DFT results

## GeS (F-43m)
rev-vdW-DF2 results
volume: 27.8 A^3/atom
lab value: GeS (Pnma): volume 20.54 Å³/atom (diffraction)

## half-Heusler MgAuSn, under 4.5 GPa
PET-MAD-S 1.6 (machine-learned potential) results
volume: 21.1 A^3/atom
lab value: MgAuSn (F-43m) at ambient pressure: volume 21.95 Å³/atom (diffraction)